Calculated properties

At the LDA level, monoclinic ZrHfCl8 (P2) (biaxial ε_∥ = +0.75%, (001) plane) (remark: doubtful) shows a reciprocal of the direction-averaged inverse hole effective mass of 1.910 m0.
According to MACE-MPA-0 (machine-learned potential), cubic InPt4Pr (F-43m) (biaxial ε_∥ = +1%, (001) plane) has a strain energy of 1.922 meV/atom and a mean biaxial stress (tension positive) of 1.562 GPa.
According to r²SCAN, δ-HfN has a DOS near E_F (about ±0.2 eV) of 0.302 states/eV per atom and a ⟨v_F⟩ of 10.99 10⁵ m/s.
At the GLLB-SC level, rhombohedral Be2RbBO3F2 (R32) shows an electron band mass of 0.60 m0.
At the GGA-PBE level, PbSiGe2 (R3m) shows a bulk modulus K of 48 GPa.
According to GGA-PBEsol, ZrTiO4 (P21/m) (at 3 GPa) (remark: doubtful: the cell's symmetry or starting geometry may have kept it from a lower structure) has a mean atomic volume of 10.7 Å^3/atom.
According to GGA-PBEsol, tetragonal GaIn4As2Sb3 (I-4m2) has a formation energy from the elements of -0.11 eV/atom.
At the GGA-PBEsol level, rhombohedral GeSi7 (R3) (biaxial ε_∥ = -0.5%, (0001) plane) shows a strain energy of 0.541 meV/atom and a mean biaxial stress (tension positive) of -0.913 GPa.
According to GGA-PBEsol, trigonal Nb2LiKSe4 (P-3m1) has a mean atomic volume of 19.9 Å^3/atom.
At the GGA-PBEsol level, A15 V3Sn (Pm-3n) shows a DOS near E_F (about ±0.2 eV) of 1.620 states/eV per atom.
According to MACE-MPA-0+D3(BJ) (machine-learned potential), half-Heusler SnPdZr has a bulk modulus K of 129 GPa.
At the LDA level, monoclinic PdNi3GeSi3 (Pm) (fixed Pt3PdGeSi3 cell) shows a DOS near E_F (about ±0.2 eV) of 0.324 states/eV per atom.
According to PBE+U, orthorhombic MnBiF6 (Cmme) has a mean atomic volume of 13.7 Å^3/atom.
At the GGA-PBE level, orthorhombic Ti2SiGe (Pmmm) (biaxial ε_∥ = +2.4%, (100) plane) (remark: without LO-TO splitting) shows a top zone-centre optical mode of 351 1/cm.
According to r²SCAN+rVV10, tetragonal ReNaO4 (I41/a) (biaxial ε_∥ = +3.6%, (001) plane) (remark: doubtful) has a reciprocal of the direction-averaged inverse hole effective mass of 3.146 m0.
According to SevenNet-l3i5 (machine-learned potential), rhombohedral Zn2Mg3O5 (R-3m) (uniaxial strain ε = -3% along [0001]) has a mean atomic volume of 9.7 Å^3/atom.
According to PBE+D3, Ga6N5P (P-6m2) (remark: doubtful: it includes the strain energy of another functional's geometry) has a formation energy from the elements of 0.35 eV/atom.
At the r²SCAN level, orthorhombic Zr2SrBaO6 (Amm2) shows an electron band mass of 0.54 m0.
At the PET-OMat-S (machine-learned potential) level, trigonal GaInAs2 (P3m1) (biaxial ε_∥ = -2%, (10-10) plane) (remark: without LO-TO splitting) shows a top zone-centre optical mode of 240 1/cm.
At the GW (G0W0@PBE) level, cubic TiSrO3 (Pm-3m) (biaxial ε_∥ = +0.8%, (110) plane) shows a calculated E_g (direct) of 3.575 eV. In the lab, unstrained TiSrO3 (Pm-3m) shows a smallest direct gap of 3.85 eV (spectroscopic ellipsometry at room temperature).
At the MACE-MPA-0 (machine-learned potential) level, cubic Zr3Y (Pm-3m) shows a bulk modulus K of 74 GPa.
According to TPSS, orthorhombic AuAgTe (Cmcm) (remark: doubtful: it includes the strain energy of another functional's geometry) has a formation energy from the elements of 0.12 eV/atom.
At the LDA level, rhombohedral GaIn3O6 (R3) (biaxial ε_∥ = +2%, (0001) plane) (remark: doubtful) shows a reciprocal of the direction-averaged inverse hole effective mass of 2.627 m0.
At the optB86b-vdW level, tetragonal Ca4NSbBr2 (I-4m2) (at 2 GPa) shows a calculated E_g (direct) of 1.399 eV.
According to EAM (force field), monoclinic AgW4Ta3 (Pm) has a bulk modulus K of 229 GPa.
According to GGA-PBEsol, monoclinic Al2NiCo (P2/m) (remark: without LO-TO splitting) has a top zone-centre optical mode of 423 1/cm.
According to LDA, rhombohedral Al2CS (R3m) (uniaxial strain ε = -1% along [11-20]) has a lattice constant c of 17.90 Å, a theoretical density of 2.730 g cm⁻³, a mean distance to the closest neighbouring atom of 2.015 Å, a d_min(C–first shell) of 1.889 Å, a longest center-to-vertex distance in the C coordination polyhedron of 2.000 Å and an average lateral strain of 0.225 %.
According to PBE+D3(BJ), rhombohedral Ga2SeTe2 (R-3m) has an a-axis lattice constant of 3.970 Å, a lattice constant c of 26.62 Å, a theoretical density of 6.492 g cm⁻³ and a mean distance to the closest neighbouring atom of 2.738 Å.
According to r²SCAN, orthorhombic ZrPbO3 (Amm2) has a longest center-to-vertex distance in the Pb coordination polyhedron of 2.653 Å.
At the GGA-PBE level, TaN (P63/mmc) shows a theoretical density of 15.04 g cm⁻³, a mean distance to the closest neighbouring atom of 2.219 Å, an a-axis lattice constant of 2.969 Å, a lattice constant c of 5.641 Å and a Ta-site bond length averaged over the 6 nearest neighbours of 2.219 Å. Experiment gives TaN (P63/mmc) a = 3.048, c = 4.918 Å (diffraction). Experiment gives TaN (phase not stated) a density of 14.4 g/cm³.
According to GGA-PBE, B1 CaSe (uniaxial strain ε = +1.5% along [110]) has a theoretical density of 3.701 g cm⁻³, a mean distance to the closest neighbouring atom of 2.976 Å, a d_min(Se–first shell) of 2.976 Å, a longest center-to-vertex distance in the Se coordination polyhedron of 2.996 Å and an average lateral strain of -0.362 %. Measurements on unstrained CaSe (Fm-3m) find a density of 3.8 g/cm³.
According to GGA-PBEsol, tetragonal TiSrN2 (P4/nmm) (at 5 GPa) has a mean atomic volume of 13.7 Å^3/atom.